Computed values

| Crystal | Space group | lab value | Method | Result |
|---|---|---|---|---|
| SrPt2B | P6222 | - | r2SCAN | density 11.64 g/cm3; E_compound − E_competing phases 42 meV per atom; cohesive energy per atom 5.62 eV atom⁻¹; density of states at the Fermi energy 0.48 per eV per atom |
| YBiTe | P4/nmm | - | r2SCAN | density 7.85 g/cm3; E_compound − E_competing phases 19 meV per atom; cohesive energy per atom 4.07 eV atom⁻¹; density of states at the Fermi energy 0.14 per eV per atom |
| SnCl3 | C2, no. 5 | - | r2SCAN+rVV10 | density 3.22 g/cm3; E_compound − E_competing phases 16 meV per atom; cohesive energy per atom 3.03 eV atom⁻¹ |
| Cs2PtS2 | Immm | - | HSE06 | theoretical VBM–CBM gap 2.35 eV |
| Cu3NbSe2S2 | Cmm2, no. 35 | - | r2SCAN+rVV10 | volume 21.1 Å3/atom |
| La3BeCl3 | Pm-3m | - | PBEsol | resistivity ρ at 300 K 60.1 μΩ·cm |
| Tl2CaO4 | Cmcm, no. 63 | volume 13.72 Å³/atom (diffraction) | r2SCAN | volume 13.9 Å3/atom |
| BaIr2P2 | P3_121, no. 152 | - | HISS | theoretical E_g (HISS) 0.60 eV; theoretical E_g^dir − E_g (HISS) 0.00 eV |
| BaSn3 | P6_3/mmc, no. 194 | - | r2SCAN | net magnetization 0.00 μB per atom |
| Zr4O2N3F3 | P1 | - | r2SCAN+D4 | volume 12.4 Å3/atom |
| PaBeC | Cmcm, no. 63 | - | r2SCAN | density 9.65 g/cm3; E_compound − E_competing phases 47 meV per atom; cohesive energy per atom 6.30 eV atom⁻¹; density of states at the Fermi energy 0.61 per eV per atom |
| PdBe2Al | Fm-3m, no. 225 | - | r2SCAN | E_form -0.30 eV atom⁻¹ |